Calculated properties

r²SCAN gives Sc2ZnN (space group Cmcm) an energy of formation of -1.23 eV/atom.
r²SCAN gives Y3Cu4Si4 (space group Immm) a volume of 16.7 Å³/atom.
r2SCAN+rVV10 predicts that Hg3In4S (space group Cmmm) has a shear modulus of 14 GPa and a Young's modulus of 37 GPa.
r2SCAN+rVV10 predicts that Ca10Sb4O3 (space group I4/mmm) has a bulk modulus of 57 GPa.
r²SCAN predicts that Ba2HfO4 (space group I4/mmm) has a net moment of 0.00 μB/atom.
r²SCAN predicts that Ruddlesden-Popper Sr2MnO4 has a shear modulus of 85 GPa and a Young's modulus of 211 GPa.
r2SCAN, for the best-conducting or the mean polarisation gives ordered FeGa0.2Al0.8 (space group P4/mmm) (remark: above a zero of ε1 at 0.36 eV that is too damped to count) an energy of the lowest plasmon for the best-conducting or the mean polarisation of 17.80 eV.
r²SCAN predicts that the (110) surface of Pb3O2Se (space group Cmcm) has an ionization energy of 4.35 eV.
r2SCAN+rVV10 predicts that Y2GaS (space group Cmcm) has a volume of 22.3 Å³/atom.
r²SCAN gives rock salt YS (space group Fm-3m) an energy of formation of -2.26 eV/atom.
r2SCAN+rVV10 predicts that ZnAl2Si (space group P4/mmm) has a volume of 15.1 Å³/atom.
r2SCAN+U predicts that LTT La2CoO4 has a density of 6.81 g/cm³ and an energy above competing phases of 12 meV/atom.
HSE predicts that alpha-Na3PS4 has a calculated least direct gap of 3.38 eV. When Na3PS4 (P-421c) is measured, the band gap is 4.05 eV (powder, UV-vis diffuse reflectance).
r²SCAN gives Ba2ZrS4 (space group I4/mmm) an electronic permittivity by r2SCAN of 6.34.
r²SCAN gives Ag2HgSiTeS3 (space group Cm) a density of 5.72 g/cm³, an energy above competing phases of 70 meV/atom and a cohesive energy of 3.07 eV/atom.
Boltzmann equation in r2SCAN gives Na2SO3 (space group P-3) a share of the lattice thermal conductivity that is tunnelling between modes at 300 K by the Boltzmann equation in r2SCAN of 41.10 %, a ratio of the best direction's lattice thermal conductivity to the worst's at 300 K by the Boltzmann equation in r2SCAN of 1.46, a lattice thermal conductivity in its worst direction at 300 K by the Boltzmann equation in r2SCAN of 0.87 W/(m K), a mean width of the phonons, as a share of their frequency, at 300 K by the Boltzmann equation in r2SCAN of 7.87 % and a mean lattice thermal conductivity in r2SCAN at 300 K of 1.14 W/(m K).
r²SCAN gives the (010) surface plane of ThRu2Al10 (space group Cmcm) a work function of 4.49 eV.
r²SCAN gives LaIr2Zn4 (space group I4/mmm) an energy of formation of -0.37 eV/atom.
phonons alone in r2SCAN, at 300 K predicts that LaCdGa (space group C2/m) has a mean free path of electrons at 300 K in r2SCAN, with any correction for spin-orbit coupling of 4.8 nm and a phonon-limited resistivity at 300 K in r2SCAN, with any correction for spin-orbit coupling of 83.25 μΩ cm.
r²SCAN predicts that Mn6SbO12 (space group R-3) has an energy of formation of -1.91 eV/atom.
r²SCAN gives Ga4SnSb2Se (space group I-42m) a calculated Kane energy of the transition across the least direct gap of 4.87 eV.
r2SCAN with the coupling to phonons gives Hf4ZrN5 (space group I4/m) a Sommerfeld coefficient γ in r2SCAN of 12.95 mJ/(mol K²).
r²SCAN predicts that PtGaO4 (space group I4_1md) has a net moment of 0.17 μB/atom.
r2SCAN+U predicts that CuZn2V2O8 (space group P-1) has a free path beyond which half of the heat is carried at 300 K by the Boltzmann equation in r2SCAN+U of 36.9 nm and a share of the heat-carrying phonons' scattering that is by four-phonon collisions at 300 K by the Boltzmann equation in r2SCAN+U of 9.0 %.
r2SCAN+rVV10 gives InGa2N3 (space group Cmc2_1) a net moment of 0.00 μB/atom.
G₀W₀@r2SCAN gives ScTa2O6 (space group P321) a narrowing of the bands at the Fermi level by G0W0 from r2SCAN of -2 %, an occupied bandwidth by G0W0 from r2SCAN of 0.47 eV and a quasiparticle weight Z at the Fermi level by G0W0 from r2SCAN of 0.587.
r²SCAN gives cubic Laves phase LuAl2 (space group Fd-3m) a shear modulus of 73 GPa and a Young's modulus of 174 GPa.
r²SCAN gives the (100) surface plane of SmIrSb (space group Pnma) a work function of 2.44 eV.
HSE predicts that rock salt PbS has a calculated least direct gap of 0.80 eV. In experiments on it, the smallest direct gap is 0.41 eV (rocksalt, 300 K).
PBE0 predicts that Al4GeO8 (space group C2/m) has a calculated band gap of 6.75 eV.
r2SCAN+rVV10 gives SrRhBi2 (space group Cmcm) a bulk modulus of 64 GPa.
AMSET without the carriers' screening of phonons (r2SCAN's bands fitted to HSE06's, with spin-orbit coupling) gives orthorhombic Bi2Se3 a mobility of holes at 900 K by AMSET of 2 cm²/(V s), a peak power factor with holes at 900 K by AMSET of 6.6 μW/(cm K²), a Seebeck coefficient with 10¹⁹ holes per cm³ at 900 K by AMSET of 533 μV/K, a peak figure of merit with holes at 900 K for an assumed lattice of 0.48, a mobility of holes at 900 K by AMSET along the second-best axis of 2 cm²/(V s) and a rate at which polar phonons scatter holes in the pure crystal at 900 K of 468.5 per ps.